Simulation summary

With r2SCAN, we obtain for Al2ZrO5 [Cmcm] ((001) in-plane biaxial strain of -0.5%) an atomic volume of 11.1 Å^3/atom.
Calculations on Zr2AlC MAX phase [P63/mmc] with HSE06 yield an E_form of -0.80 eV/atom.
Calculations on In3Al2As5 [R3m] (under an applied pressure of 2 GPa) with SevenNet-l3i5+D3(BJ) (machine-learned potential) yield an atomic volume of 25.5 Å^3/atom.
With r2SCAN, we obtain for iron telluride [Fm-3m] (remark: not the ground state) a volumetric mass density of 6.936 g/cm^3, a mean nearest-neighbour distance of 2.800 Å, a unit-cell parameter a of 5.601 Å and a ⟨d⟩ from the Fe site to its 6 NNs of 2.800 Å. Experimentally, FeTe (P4/nmm) has a density of 6.8 g/cm³.
Calculations on Cu2HgBrCl2I [P1] (+1.6% biaxial strain in the (001) plane) with GFN1-xTB (tight binding) yield a lowest optical phonon frequency at Γ (imaginary shown as negative) of 47.65 cm-1.
Calculations on BiPSe2I2 [Pm] with PBEsol+D3 yield a me* of 0.20 m_0.
With HSE06+D3, we obtain for LaH2Br [R-3m] (at 1.5 GPa) a computed E_gap of 3.22 eV.
With r2SCAN, we obtain for Ti4AuC2S [P-6m2] (lattice fixed to that of V4AuC2S) a room-temperature resistivity of 57.9 μΩ·cm.
Calculations on SrVNO2 [P4mm] (lattice fixed to that of SrNbNO2) with HSE06 yield a highest zone-center phonon frequency of the computed cell of 1092 cm-1.
Calculations on In4GeS3 [I4/mmm] with LDA (remark: doubtful: it includes the strain energy of another functional's geometry) yield an E_form of -0.48 eV/atom.
Calculations on CaCoMnGe2 [I-4m2] with r2SCAN (remark: doubtful) yield an E_form of -0.44 eV/atom.
Calculations on SrPbP [P4/nmm] with MACE-MPA-0 (machine-learned potential) yield a bulk modulus of 31 GPa.
Calculations on Pt4AgTi4Cu [Pmm2] with r2SCAN yield an atomic volume of 15.2 Å^3/atom.
Calculations on Al2PSb [Pmc21] (under an applied pressure of 2 GPa) with r2SCAN yield a unit-cell parameter a of 4.062 Å, a b lattice parameter of 7.052 Å, a lattice parameter c of 6.697 Å, a volumetric mass density of 3.579 g/cm^3, a mean nearest-neighbour distance of 2.431 Å and a minimum first-shell coordination distance d_min of Al of 2.360 Å.
Calculations on Al2BP3 [P3m1] with vdW-DF-cx yield an atomic volume of 17.6 Å^3/atom.
Calculations on Cd2Mg3S3Se2 [Imm2] with PET-OMAD-S (machine-learned potential) yield a Voigt–Reuss–Hill shear modulus of 15.56 GPa, a Young's modulus (Voigt–Reuss–Hill average) of 42.54 GPa, a Hill-averaged Poisson ratio of 0.367, a polycrystalline longitudinal sound velocity of 4.473 km s⁻¹, a transverse elastic wave velocity in the polycrystal of 2.049 km s⁻¹ and a Debye temperature (elastic) of 235.9 K.
With LDA, we obtain for Ti3IrCo2 [P4/mmm] (remark: doubtful: it includes the strain energy of another functional's geometry) an E_form of -0.56 eV/atom.
Calculations on V2AgGa [P4/mmm] with PBEsol (remark: without LO-TO splitting) yield a highest Γ-point phonon frequency of 276 cm-1.
Calculations on zirconium monosilicide [Fm-3m] with LDA yield a DOS within ~0.2 eV of EF of 0.244 states/eV per atom, a mean carrier speed at the Fermi energy of 4.599 10⁵ m/s and an energy relative to the Cmcm phase of 272.9 meV per atom.
Calculations on Pt4S3Se3Te2 [P3m1] with LDA (remark: doubtful: it includes the strain energy of another functional's geometry) yield an E_form of -0.38 eV/atom.
With r2SCAN, we obtain for NbMnRuIr [F-43m] (+1% biaxial strain in (111), no Poisson relaxation) a DOS within ~0.2 eV of EF of 0.179 states/eV per atom, a mean carrier speed at the Fermi energy of 4.959 10⁵ m/s, a spin polarization near the Fermi level of 1.57 %, a largest atomic spin magnetic moment of 4.075 μ_B, an E_strain of 5.115 meV per atom and a mean in-plane normal stress in the tension-positive convention of 5.311 GPa.
With HSE06, we obtain for BeMn3O6 [R3] a lowest optical phonon frequency at Γ (imaginary shown as negative) of 173.1 cm-1.
With HSE06+D3(BJ), we obtain for Sn5PbAs6 [Cm] a computed E_gap of 0.26 eV.
With optB88-vdW, we obtain for AgYS2 [I41/amd] a me* of 0.26 m_0.
With r2SCAN+SOC, we obtain for Al3B2P3Sb2 [R3m] a DOS within ~0.2 eV of EF of 0.116 states/eV per atom.
Calculations on Ga3AlBP5 [Imm2] with PET-MAD-S 1.6 (machine-learned potential) yield a Debye temperature (elastic) of 514.4 K.
Calculations on NaGaPbO4 [I-4] (on the lattice of NaGaGeO4) with r2SCAN yield a computed min. direct gap of 1.879 eV.
Calculations on Au2In2TeSe3 [C2] with PBEsol yield a hole conductivity effective mass (directional harmonic mean) of 0.664 m_0, a Voigt–Reuss–Hill shear modulus of 11.83 GPa, a Young's modulus (Voigt–Reuss–Hill average) of 30.76 GPa, a Hill-averaged Poisson ratio of 0.300 and a polycrystalline longitudinal sound velocity of 2.331 km s⁻¹.
Calculations on WAg5 [R32] with EAM (force field) yield a bulk modulus of 112 GPa.
With r2SCAN, we obtain for CaAgSb [P63mc] an atomic volume of 25.1 Å^3/atom. In experiments on CaAgSb (Pnma), the volume is 24.75 Å³/atom (diffraction).
With PBEsol, we obtain for zinc pyroarsenate [C2/m] (under an applied pressure of 15 GPa) a computed min. direct gap of 2.943 eV.
With PBEsol+D3(BJ), we obtain for InSnSe3 [P-31m] an atomic volume of 25.7 Å^3/atom.